Mn$_{3}$Ge (P6$_{3}$/mmc), +1.2% (10$\bar{1}$0) biaxial strain by PBE -> net spin moment 1.27 μB per atom; vs lab value: unstrained Mn3Ge (D0_22, I4/mmm): saturation moment per atom = 0.23 μB (298 K, composition Mn3.4Ge)
TaNbO5 (Pm) by r2SCAN -> mean atomic volume 13.8 Å³/atom
Al$_{2}$NP (P3m1), +0.75% (0001) biaxial strain by SevenNet-l3i5 (machine-learned potential) -> energy difference ΔE with respect to the unstrained lattice 1.010 meV/atom, average of the two in-plane principal stresses (tension taken as positive) 1.446 GPa
Ruddlesden-Popper strontium orthostannate (I4/mmm), +2% (001) biaxial strain by GLLB-SC -> average electron effective mass 0.43 m₀
In$_{8}$Te$_{3}$Se$_{3}$S$_{2}$ (P3m1) by r2SCAN+D4 -> calculated E$_{g}$ 0.50 eV
Cd5S3SeTe (Imm2), at 8 GPa by Stillinger-Weber (force field) -> mean atomic volume 24.1 Å³/atom
RbHgSe (Cmcm) by PBE -> density 5.578 g/cc, average nearest-neighbor distance ⟨d$_{NN}$⟩ 3.096 angstrom, length of lattice vector a 6.720 angstrom, lattice parameter b 9.070 angstrom, cell parameter along the c axis 7.132 angstrom, mean distance d$_{avg}$ of the 2 nearest atoms from the Hg site 2.894 angstrom
Na2GeO3 (Cmc21), +2.25% biaxial strain in the (001) plane by r2SCAN+D3(BJ) -> calculated E$_{g}$ 3.60 eV
MgZnO$_{2}$ (P3m1), +3% (0001) biaxial strain by r2SCAN -> energy difference ΔE with respect to the unstrained lattice 11.97 meV/atom, average of the two in-plane principal stresses (tension taken as positive) 4.884 GPa
FeCo$_{2}$ (C2/m), biaxially strained by +3% in the (001) plane, cell otherwise fixed by PBEsol -> near-Fermi-level density of states (DOS, window half-width ≈ 0.2 eV) 0.998 states/eV per atom, near-E$_{F}$ spin polarization -67.32 %, largest single-site spin moment (m$_{max}$) 2.579 Bohr magnetons, energy difference ΔE with respect to the unstrained lattice 26.98 meV/atom, average of the two in-plane principal stresses (tension taken as positive) 12.69 GPa
AlB3N3As (Pmm2) by r2SCAN+D3(BJ) -> formation energy from the elements -0.45 eV per atom
Zn$_{5}$S$_{3}$Se$_{2}$ (Cm), +3% uniaxial deformation along [001] by PBE -> harmonic average of the effective mass of holes over crystal directions 0.307 m₀, energy difference ΔE with respect to the unstrained lattice 5.965 meV/atom, stress along the uniaxial loading direction (positive for tension) 3.058 GPa
Co$_{2}$CrGa (Fm$\bar{3}$m) by r2SCAN -> B$_{0}$ 215 GPa
HfZrSnGeO$_{8}$ (I$\bar{4}$) by PBE -> calculated E$_{g}$ 3.54 eV
CuPt-ordered In$_{2}$PAs (R3m), +0.5% uniaxial deformation along [0001] by r2SCAN (remark: without LO-TO splitting) -> ω$_{max}$(Γ) 302 cm-1
ZrHfN2 (P4/mmm) by PBE -> calculated E$_{g}$ 0.00 eV
Ge$_{3}$Si (P$\bar{6}$m2), +3% uniaxial deformation along [0001] by Tersoff (force field) -> min. optical phonon freq. at Γ (imag. as negative) 79.99 cm-1
GST124, nanosheet by PBE -> mean in-plane stiffness (2D Young's modulus) 79.69 N/m
w-boron nitride by PBE0 -> calculated direct band gap 10.64 eV; vs lab value: BN (hexagonal layered, P63/mmc): smallest direct gap = 6.36 eV (film, 300 K, photocurrent excitation spectroscopy)
zirconium monosilicide (Fm$\bar{3}$m), at the lattice parameters of ZrAs by SevenNet-l3i5 (machine-learned potential) -> B$_{0}$ 115 GPa
SnPbGe$_{2}$ (P$\bar{4}$m2), -1.5% (110) biaxial strain by optB86b-vdW -> energy difference ΔE with respect to the unstrained lattice 2.626 meV/atom, average of the two in-plane principal stresses (tension taken as positive) -0.941 GPa
calcite-type cadmium carbonate, -1.5% (10$\bar{1}$0) biaxial strain by PET-OMAD-S (machine-learned potential) -> mean atomic volume 11.3 Å³/atom; vs lab value: unstrained CdCO3 (R-3c): volume = 11.39 Å³/atom (diffraction)
Er$_{3}$Co$_{13}$Al$_{2}$ (R$\bar{3}$m) by PBE -> length of lattice vector a 4.831 angstrom, cell parameter along the c axis 36.48 angstrom
TaNbC$_{2}$ (P$\bar{6}$m2) by PBEsol (remark: doubtful: it includes the strain energy of another functional's geometry) -> formation energy from the elements -0.44 eV per atom
NaTlSb$_{2}$Se$_{4}$ (C2/m), uniaxially strained by +2% along [001], zero transverse strain by GLLB-SC -> calculated direct band gap 1.027 eV
Li$_{2}$CoCl$_{4}$ (Cmmm) by HSE06 -> largest single-site spin moment (m$_{max}$) 2.656 Bohr magnetons; vs lab value: ordered moment = 2.1 μB (for Co, 1.5 K, zero-field neutron powder diffraction)
YSc$_{4}$In$_{2}$N$_{7}$ (R3m), -1% (11$\bar{2}$0) biaxial strain by PBEsol -> mean atomic volume 11.8 Å³/atom
MoSe2, sheet, +1.2% uniaxial strain in its plane, at right angles to a shortest lattice vector by rSCAN -> electron affinity 4.16 eV
B2 nickel monoaluminide by PBEsol -> near-Fermi-level density of states (DOS, window half-width ≈ 0.2 eV) 0.414 states/eV per atom, average electron speed at the Fermi level 7.019 10⁵ m/s
Bi$_{2}$RuFeO$_{6}$ (R3), +1% (0001) biaxial strain by PBE (remark: doubtful) -> mean atomic volume 12.9 Å³/atom
Zr$_{3}$S$_{2}$Se$_{2}$Te$_{2}$ (C2/m) by LDA (remark: doubtful) -> near-Fermi-level density of states (DOS, window half-width ≈ 0.2 eV) 0.213 states/eV per atom
Sc$_{3}$In$_{2}$N$_{5}$ (R$\bar{3}$m), -1.5% (0001) biaxial strain by PBEsol -> harmonic average of the effective mass of holes over crystal directions 0.400 m₀, energy difference ΔE with respect to the unstrained lattice 7.904 meV/atom, average of the two in-plane principal stresses (tension taken as positive) -7.141 GPa